formula  symmetry  case  functional  remark  cell volume per atom [Å³/atom]  observed
A15 AuV3  -  -  PET-OMAD-S (machine-learned potential)  -  13.9  AuV3 (Pm-3m): volume = 15.57 Å³/atom (diffraction)
GeN2Zn  R-3m  -  DFT (PBEsol)  -  9.5  GeN2Zn (Pna21): volume = 11.40 Å³/atom (diffraction)
Si2GeSn  Pmm2  +2.25% biaxial strain in the (001) plane  PET-OMAD-S (machine-learned potential)  -  24.4  -
Pb  Im-3m  -  PET-OMat-S (machine-learned potential)  -  31.6  Pb (Fm-3m): volume = 30.33 Å³/atom (diffraction)
ordered Li2Se0.5S0.5  P4/mmm  -  DFT (PBEsol)  -  16.3  -
YGa2 intermetallic  P6/mmm  ε_biax = +2.4% in the (0001) plane  DFT (PBEsol)  -  20.0  unstrained YGa2 (P6/mmm): volume = 21.05 Å³/atom (diffraction)
RuAu intermetallic  P-6m2  -  r2SCAN meta-GGA  -  15.5  -
ordered Cs0.25K0.75F  Pm-3m  -  PET-OMAD-S (machine-learned potential)  -  21.2  -
antifluorite Li2S  -  -  DFT (PBE)  -  15.5  volume = 15.62 Å³/atom (diffraction)
Ag3Rh  Pm-3m  -  DFT (PBE)  -  16.9  -
NbIrCo2 intermetallic  P4/mmm  -  DFT (PBE)  -  13.1  -
As2In3Sb  I-4m2  -  DFT-LDA  -  29.1  -
HfVCSi  P4/mmm  -  PET-OMat-S (machine-learned potential)  -  14.4  -
CN2Ti3  I4/mmm  -  r2SCAN meta-GGA  -  9.7  -
AlAs2B  R3m  ε_biax = -2.25% in the (0001) plane  PET-OMAD-S (machine-learned potential)  -  17.5  -
Ru2AlSi (ruthenium aluminum silicide)  P4/mmm  -  PET-OMAD-S (machine-learned potential)  -  12.6  -
RhCuAl2  Fm-3m  -  DFT (PBEsol)  -  13.1  -
Ta  Im-3m  -  r2SCAN meta-GGA  -  18.1  volume = 18.01 Å³/atom (diffraction)
D022 TiAl3  I4/mmm  -0.8% uniaxial strain along [001]  PET-MAD-S 1.6 (machine-learned potential)  -  15.6  -
Hg4TeS3  P-43m  -  DFT (PBEsol)  -  27.7  -
CMoSiW  Pmm2  -  DFT (PBEsol)  -  12.7  -
zinc-blende OZn  -  uniaxially strained by -3% along [111]  MACE-MPA-0+D3(BJ) (machine-learned potential)  -  12.0  unstrained OZn (P63mc): volume = 11.80 Å³/atom (diffraction)
hcp Tc  P63/mmc  -  PET-OMAD-S (machine-learned potential)  -  14.0  volume = 14.30 Å³/atom (diffraction)
sphalerite-type CdSe  -  ε_biax = -1% in the (001) plane  PET-OMAD-S (machine-learned potential)  -  28.0  unstrained CdSe (P63mc): volume = 28.05 Å³/atom (diffraction)
halite (ClNa)  -  -  DFT-LDA  -  20.5  volume = 22.42 Å³/atom (295 K, diffraction)
MgS  P63mc  -  DFT (PBE)  -  23.1  MgS (Fm-3m): volume = 17.61 Å³/atom (diffraction)
Rb  Im-3m  -0.8% biaxial strain in the (001) plane  r2SCAN meta-GGA  doubtful: the k-mesh, or the interpolation on it, may be too coarse  95.0  unstrained Rb (Im-3m): volume = 88.37 Å³/atom (77 K, diffraction)
NaYO2  R-3m  -  LAK  -  13.9  NaYO2 (C2/c): volume = 13.62 Å³/atom (diffraction)
AsGaN2  P-4m2  -  DFT (PBEsol)  -  12.9  -
AgPb  P4/mmm  -  DFT (PBEsol)  -  22.9  -
BeZnS2 (beryllium zinc sulfide)  P3m1  -  PET-OMAD-S (machine-learned potential)  -  16.7  -
CaRu2P2  I4/mmm  -  PET-OMat-S (machine-learned potential)  -  16.3  -